Computed values

When γ-Ni₂SiO₄ (biaxial ε∥ = +2%, (001) plane) is calculated with r2SCAN meta-GGA, the atomic volume is 9.5 Å³ per atom. In the lab, unstrained Ni2SiO4 (Fd-3m) shows a volume of 9.30 Å³/atom (296 K, diffraction).
When tetragonal YTi₂Al₄ (I4/mmm) is calculated with MACE-MPA-0 (machine-learned potential), the atomic volume is 18.2 Å³ per atom.
We ran DFT (PBEsol) on Mn5Ga2Pb (I-4m2) (remark: not the ground state) and found that its atomic volume is 13.8 Å³ per atom.
We ran DFT (PBEsol) on monoclinic NaCrO₂ (C2/m) and found that its atomic volume is 10.0 Å³ per atom.
When Mg2SnTe3 (P-3m1) is calculated with HSE06 hybrid DFT, the atomic volume is 28.3 Å³ per atom.
When monoclinic CoPSe (P2₁/c) is calculated with HSE06 hybrid DFT, the atomic volume is 14.7 Å³ per atom.
We ran DFT (PBEsol) on Sn3As4 (P-43m) (at 3 GPa) and found that its atomic volume is 25.5 Å³ per atom.
When monoclinic GdScCu₄ (P2₁/m) is calculated with DFT (PBEsol), the atomic volume is 16.2 Å³ per atom.
When tetragonal Mg₂AuInS₄ (I4̄2m) (biaxial ε∥ = +2%, (001) plane) is calculated with DFT (PBEsol), the atomic volume is 23.1 Å³ per atom.
When orthorhombic Al₄GaNP₄ (Imm2) (uniaxial strain ∥ [001]: -1%) is calculated with GFN1-xTB (tight binding), the atomic volume is 19.7 Å³ per atom.
When ScRhGe (P-62m) (+0.8% uniaxial strain along [11-20]) is calculated with r2SCAN meta-GGA, the atomic volume is 16.5 Å³ per atom.
When rhombohedral Ti₃VCrN₅ (R3m) (biaxial ε∥ = +1%, (0001) plane) is calculated with HSE06 hybrid DFT (remark: doubtful: the cell isn't fully relaxed), the atomic volume is 9.3 Å³ per atom.